Formula	Space group	System	Theory	Mean atomic volume [Å³/atom]	experimental value
LaNbO4	Cmc21	-	HSE	14	LaNbO4 (C2/c): volume 13.95 Å³/atom (diffraction)
KIn3As2Te2	P-4m2	-	r²SCAN	36	-
DyMn2Si2	I4/mmm	-	MACE-MPA-0 (machine-learned potential)	16	-
KNaTeBr6	P312	+1% [11-20] uniaxial strain	GGA-PBEsol	36	-
cubic TiAl3	-	-	PET-MAD-S 1.6 (machine-learned potential)	16	-
YLuPdZnO6	R3	-	GGA-PBEsol	12	-
BiSCl	P63mc	-	PBEsol+D3(BJ)	26	BiSCl (Pnma): volume 25.79 Å³/atom (diffraction)
Ba2Ag2AsP	P-6m2	-	r²SCAN	27	-
Zr2Sn3S10	P-3m1	-	rVV10	23	-
ZrSe2	P63mc	-	optB88-vdW	26	-
Rb4KAgTe2H2	I4/mmm	-	r²SCAN	32	-
rhombohedral InSe	-	under biaxial strain of +1.2% in the (0001) plane	PET-OMat-S+D3(BJ) (machine-learned potential)	30	-
La2Se3	R-3c	-	r²SCAN	34	-
Bi3InO	Pm-3m	-	r²SCAN	25	-
La3Cu	P4/mmm	-	PET-OMat-S (machine-learned potential)	30	-
Nb3In	P4/mmm	-	MS-B86bl	19	Nb3In (Pm-3n): volume 18.64 Å³/atom (diffraction)